Computed values

- KFeO6I [P312], pressure: 5 GPa: M08-SO max. atomic spin moment ms 2.280 Bohr magnetons, median energy of optical transitions 12.83 eV
- Y3MoSe6 [R-3]: HSE06 hybrid DFT (remark: doubtful) max. atomic spin moment ms 2.450 Bohr magnetons
- ErPO4 [I41/amd]: HISS max. atomic spin moment ms 2.966 Bohr magnetons
- RuIr3Co4 [C2/m], 120° spin spiral: AM05 max. atomic spin moment ms 0.525 Bohr magnetons
- Na2MnSiSe4 [P-4]: PBEsol+U max. atomic spin moment ms 4.508 Bohr magnetons
- CuV2O6 [P-1], +1% uniaxial strain along [001]: GGA-PBEsol max. atomic spin moment ms 0.563 Bohr magnetons, strain energy 0.220 meV per atom, longitudinal stress in uniaxial tension (+) or compression (−) 0.560 GPa; vs experiment: unstrained CuV2O6 (triclinic, P-1): ordered moment = 0.7 μB (for Cu, 0 K, powder neutron diffraction with NMR extrapolation)
- Cu2MnTiS4 [Fmm2]: HSE06 hybrid DFT max. atomic spin moment ms 4.451 Bohr magnetons
- RuAuF6 [P-31c]: r2SCAN meta-GGA max. atomic spin moment ms 1.708 Bohr magnetons
- MgV2ZrO6 [R3], spins ferromagnetic: GGA-PBEsol max. atomic spin moment ms 1.799 Bohr magnetons
- V2Sn2S7Se [P3m1], pressure: 1 GPa: HISS max. atomic spin moment ms 1.808 Bohr magnetons
- PtV2Se6 [C2/m], (010)-layered antiferromagnetic order: HSE06+D3(BJ) max. atomic spin moment ms 1.579 Bohr magnetons
- Au2Co2TeO6 [C2/m], (010) in-plane biaxial strain of +3%: r2SCAN meta-GGA max. atomic spin moment ms 2.671 Bohr magnetons, mean in-plane stress σ∥ (positive = tensile) 6.210 GPa